Calculated properties

DFT (PBEsol) predicts that CoO [R3m] (-1% isotropic strain within the (0001) plane) (remark: doubtful: the cell's symmetry or starting geometry may have kept it from a lower structure) has a magnetization M of 0.0 μB per atom. WC gives LaRhGe3 [I4mm] an E_f of -0.8 eV/atom. In the lab, CoF2 (P42/mnm) shows an ordered moment of 2.57 μB (rutile, powder, for Co, neutron diffraction). DFT (r2SCAN) predicts that rutile CoF2 (remark: not the ground state) has a largest local spin magnetic moment μ_spin of 2.781 μB. PET-OMat-S (machine-learned potential) predicts that HgVZr [I4mm] has a lowest optical phonon frequency at Γ (imaginary shown as negative) of 78.93 cm^-1. GFN1-xTB (tight binding) gives Al3GaAs4 [Amm2] (+1.2% isotropic strain within the (100) plane) a cell volume per atom of 23 Å³/atom. DFT (PBE) predicts that AlB2-type ZrB2 [P6/mmm] (+2.4% uniaxial strain along [11-20]) has a lowest optical phonon frequency at Γ (imaginary shown as negative) of 432.8 cm^-1. r2SCAN+D3(BJ) gives ZnMg2Cl6 [C2/m] (-1% isotropic strain within the (001) plane) a computed E_g^dir of 5.638 eV. PBE0@PBE gives a sheet of PbSeO3 (+0.75% biaxial strain in its plane) an E_vac − E_CBM of 1.6 eV. DFT (r2SCAN) gives V2ScYSi4S4 [I4mm] (biaxially strained by +2.4% in the (001) plane, cell otherwise fixed) a mean NN distance of 2.599 Å, a shortest bond length from Si to its first coordination sphere of 2.508 Å and a first-shell Si bond distance (max.) of 2.648 Å. PET-OMAD-S (machine-learned potential) predicts that SnGeSi2O8 [Immm] has a cell volume per atom of 9 Å³/atom. When NbN (P63/mmc) is measured, the volume is 10.55 Å³/atom (diffraction). rev-vdW-DF2 predicts that delta′-NbN has a cell volume per atom of 11 Å³/atom. PET-MAD-S 1.6 (machine-learned potential) gives PbGe2S3 [P-3m1] a cell volume per atom of 22 Å³/atom. DFT (PBE) gives LiAgB2Si2 [P-3m1] (at 1.5 GPa) a lattice parameter a of 3.420 Å, a lattice constant c of 7.885 Å, a theoretical density of 4.004 g/cm³, a mean NN distance of 2.237 Å, a shortest bond length from Ag to its first coordination sphere of 2.857 Å and a first-shell Ag bond distance (max.) of 2.929 Å. Measurements on ZnSO4 (orthorhombic, Pnma) find a density of 3.8 g/cm³ (298 K). DFT (PBEsol) gives ZnSO4 [F-43m] a lattice parameter a of 7.800 Å, a theoretical density of 2.260 g/cm³ and a mean NN distance of 1.545 Å. DFT (PBE) gives MoC [P63/mmc] (remark: doubtful) an average electron speed at the Fermi level of 3.566 10⁵ m/s. When TaO2 (tetragonal, P42/mnm) at ambient pressure is measured, the density is 10 g/cm³ (298 K). DFT (PBEsol) predicts that TaO2 [Fm-3m] (at 6 GPa) has a lattice parameter a of 4.926 Å, a theoretical density of 11.83 g/cm³ and a mean NN distance of 2.133 Å. DFT (PBE) gives Se3MoO12 [P4mm] an electronic density of states near the Fermi level (within about 0.4 eV) of 0.312 states/eV per atom. PBE+D3(BJ) gives InBNAs [P-6m2] an elastic stiffness c33 of 23.08 GPa, an elastic stiffness c44 of 1.57 GPa and a Poisson's ratio from the Hill-averaged bulk and shear moduli of 0.328. PBE+D3(BJ) predicts that HfSSe [P21/m] (-0.8% [001] uniaxial strain) has a computed electronic band gap of 0.5 eV. hybrid DFT (HSE06) gives TiZrBa2O6 [P4/mmm] a computed E_g^dir of 3.831 eV. DFT-LDA predicts that double perovskite CoIrSr2O6 [I4/m] has a magnetization M of 0.6 μB per atom. DFT (PBE) predicts that MgGe2O5 [Cmcm] (remark: doubtful) has a harmonic average of the effective mass of holes over crystal directions of 2.219 m0. DFT (PBE) predicts that Al7P3Sb4 [Imm2] has an electron effective mass m* of 0.22 m0. DFT-LDA gives CdCuMg2 [Fm-3m] (fixed Mg2AuCd cell) an electronic density of states near the Fermi level (within about 0.2 eV) of 0.291 states/eV per atom and an average electron speed at the Fermi level of 12.12 10⁵ m/s. PET-OMat-S+D3(BJ) (machine-learned potential) predicts that anatase-type ZrO2 [I41/amd] (+3% uniaxial strain along [001]) has a strain energy of 5.151 meV per atom and a σ (uniaxial, tension positive) of 3.805 GPa. PET-MAD-S 1.6 (machine-learned potential) predicts that hexagonal close-packed Ti (+0.5% isotropic strain within the (0001) plane) (remark: without LO-TO splitting) has a highest Γ-point phonon frequency of 192 cm^-1. DFT (PBE) gives DyFe3Zn2 [P6/mmm] a cell volume per atom of 15 Å³/atom. PET-OMat-S (machine-learned potential) gives Na2Se3 [Cmc21] a cell volume per atom of 25 Å³/atom. PET-OMat-S (machine-learned potential) gives SnPb5S4Se2 [P1] an E_f of -0.5 eV/atom. hybrid DFT (HSE06) predicts that a 2D form of SnZrS2Se2 (in-plane strain: -3%, biaxial) (remark: doubtful) has an ionisation energy of 6.2 eV. rigid-ion Morse (force field) predicts that TiSi2O6 [C222] (P2 ordered phase, 67% dissimilar pairs) has a configurational energy relative to the ordered C222 structure containing 67% unlike pairs of 0.000 meV per atom. PBE+D3(BJ) predicts that NbMoS2Se2 [P3m1] has a cell volume per atom of 19 Å³/atom.